Formula  Space group  Case  Method  Remark  V/N [A^3/atom]  observed
Al4BAs3Bi2  R3m  -  DFT (r2SCAN)  -  24.6  -
orthorhombic SeO₂  P2₁2₁2₁, #19  -  MACE-MPA-0 (machine-learned potential)  doubtful: it relaxed to a cell whose proportions differ from the given one's by over 8%  17.8  SeO2 (P42/mbc): volume = 14.58 Å³/atom (139 K, diffraction)
4Hb-TaS₂  -  -  HSE06+D3(BJ)  -  17.8  TaS2 (Fmm2): volume = 35.06 Å³/atom (diffraction)
monoclinic IBr  P2₁/c, #14  2 GPa  rVV10  -  33.0  -
tetragonal Zn₄S₂SeTe  I-42m, #121  -  DFT (PBEsol)  -  22.0  -
LuNi4Ga  F-43m  -  optB88-vdW  -  13.4  -
cubic RuPd₃  Pm-3m, #221  -  DFT (PBEsol)  -  14.2  -
cubic GaAs  -  -  WC  -  23.0  volume = 22.59 Å³/atom (diffraction)
monoclinic Cs₂Ag₂ThS₄  C2/m, #12  -  PET-OMat-S (machine-learned potential)  -  28.7  -
cubic Sr₂RuGaO₆  Fm-3m, #225  -  DFT (PBEsol)  not the ground state  11.8  -
tetragonal CaMo₂O₄  I4₁/amd, #141  uniaxially strained by +3.6% along [100]  hybrid DFT (HSE06)  -  12.3  -
rhombohedral Sc₂InSe  R-3m, #166  -  PET-MAD-S 1.6 (machine-learned potential)  -  22.4  -